Computed values

* RbAlPH (P63mc): B3LYP+SOC elastic stiffness c33 57.11 GPa, elastic stiffness c44 22.45 GPa, ν_VRH 0.223, polycrystalline P-wave velocity 5.248 km s⁻¹, polycrystalline shear wave velocity 3.134 km s⁻¹, ΘD (elastic) 366.0 K
* LaNbO4 (I41/a): r2SCAN meta-GGA (remark: without LO-TO splitting) highest Γ-point phonon frequency 807 cm⁻¹ [lab value: LaNbO4 (monoclinic fergusonite, C2/c): highest zone-centre phonon 803.4 cm⁻¹ (powder, 300 K, Raman spectroscopy)]
* ordered InP0.25As0.25Sb0.5 (Pmm2), under 3 GPa pressure: r2SCAN+D3(BJ) volume per atom 29.0 Å³ per atom
* ordered InGaTe0.5S2.5 (Cm): PBEsol+D3(BJ) electron effective mass m* 0.17 mₑ
* CsNbCl6 (R-3): LDA (VWN) calculated bandgap 2.25 eV
* ordered Sr0.5Ca0.5RhSn (Imma): HISS calculated bandgap 0.00 eV
* ordered YRu2GeAs0.5P0.5 (Amm2): vdW-DF mean density of states in a window of roughly ±0.4 eV centred on EF 0.436 states/eV per atom
* ZrNbRuC (P63mc): r2SCAN-L volume per atom 14.7 Å³ per atom
* SrCaAg2Zn2Si4 (C222): HSE06 hybrid DFT volume per atom 19.2 Å³ per atom
* NaIrS2 (R-3m): MACE-MPA-0+D3(BJ) (machine-learned potential) isotropic shear modulus μ (Hill approximation) 44.81 GPa, polycrystalline Young's modulus (Hill) 113.2 GPa, elastic stiffness c11 209.3 GPa, elastic stiffness c12 66.92 GPa, elastic stiffness c13 45.24 GPa, elastic stiffness c33 76.73 GPa
* IrCu7 (P4/mmm): HSE06 hybrid DFT mean density of states in a window of roughly ±0.2 eV centred on EF 0.273 states/eV per atom
* MoZn2Al (P4/mmm): DFT (PBEsol) mean density of states in a window of roughly ±0.2 eV centred on EF 0.653 states/eV per atom, ⟨vF⟩ 3.355 10⁵ m/s, isotropic shear modulus μ (Hill approximation) 73.09 GPa, polycrystalline Young's modulus (Hill) 189.0 GPa, elastic stiffness c11 203.5 GPa, elastic stiffness c12 132.0 GPa